Formula  Space group  Case  Functional  Remark  Result  experimental value
PbSiGe2  P-4m2, tetragonal  -  PBEsol  -  a-axis lattice constant 4.145 Å; lattice constant c 6.013 Å; density 6.117 g/cc; mean nearest-neighbour distance 2.508 Å; average distance between Ge and its 4 nearest neighbours 2.565 Å  -
CoI2  P-3m1  -  LDA (VWN)  -  D(E) averaged from about 0.2 eV below to about 0.2 eV above E_F 0.885 states/eV per atom; mean magnitude of the group velocity on the Fermi surface 2.300 10⁵ m/s; spin polarization near the Fermi level 86.93 %; maximum local spin moment 0.871 Bohr magnetons  -
ScGaO3  Cm, monoclinic  substitutional mercury on the scandium site (6-fold site), 1 in 6  HSE06  -  computed largest energy gap near the Fermi level 3.012 eV; computed energy gap between occupied and unoccupied states 0.974 eV; net magnetic moment of the simulation cell (spin only) 1 Bohr magnetons; maximum local spin moment 0.235 Bohr magnetons  -
δ-dinickel silicide  -  -  PBEsol  -  a-axis lattice constant 4.905 Å; lattice parameter b 3.708 Å; lattice constant c 7.005 Å; density 7.585 g/cc; mean nearest-neighbour distance 2.302 Å; shortest interatomic distance 2.293 Å  a = 5.001, b = 3.727, c = 7.054 Å (powder, Guinier X-ray diffraction, on the paper's own axes), density 7.23 g/cm³ (orthorhombic)
Fe3Sn  P6_3/mmc, hexagonal  (0001) facet, 4.3 Å film  PBEsol  -  D(E) averaged from about 0.2 eV below to about 0.2 eV above E_F 1.116 states/eV per atom; spin polarization near the Fermi level -68.67 %; maximum local spin moment 2.433 Bohr magnetons  -
Si2CGe  Pmn2_1, orthorhombic  (100) facet, 8.4 Å film  PBE  -  CBM depth below vacuum 4.54 eV  -
GeSb2STe3  -  neutral vacant antimony site (site 2 of 2) in a sheet, 28-atom cell, from the pure elements  revTPSS  doubtful: it includes the strain energy of another functional's geometry  formation enthalpy 1.67 eV  -
PbSnSSe  R3m, rhombohedral  substitutional aluminum on the tin site, 1 in 7  PET-MAD-S 1.6 (machine-learned potential)  -  substitution energy E_sub -0.66 eV  -
Si2CO6  C2, monoclinic  substitutional nitrogen on the carbon site, 1 in 6  HSE06@PBE  doubtful  computed largest energy gap near the Fermi level 2.787 eV  -
PdNi  C2/m  -  MACE-MPA-0 (machine-learned potential)  -  heat of formation 0.03 eV per atom  -
zinc tin nitride  P3m1, trigonal  (11-20) facet, 3.4 Å film  r2SCAN  -  computed min. direct gap 1.250 eV  -
copper(I) chloride  P4_2/ncm, tetragonal  freestanding sheet, 3 layers  PBE+D3(BJ)  -  VBM depth below vacuum 5.76 eV  -
Ru2ZnGe  P4/mmm  (110) surface, 6.3 Å film  r2SCAN+rVV10  -  work function Φ 4.77 eV  -
AuCuSn2  -  (010) film, about 11 Å thick ({0001} on the underlying hexagonal axes), with In for the outermost Sn  PBEsol  -  work function Φ 4.16 eV  -
ordered Si0.25Ge0.75O2  C2, monoclinic  -  HSE06  -  computed band gap 5.49 eV  -
B1 zirconium nitride  -  -  rev-vdW-DF2  -  D(E) averaged from about 0.2 eV below to about 0.2 eV above E_F 0.331 states/eV per atom; mean magnitude of the group velocity on the Fermi surface 10.27 10⁵ m/s  -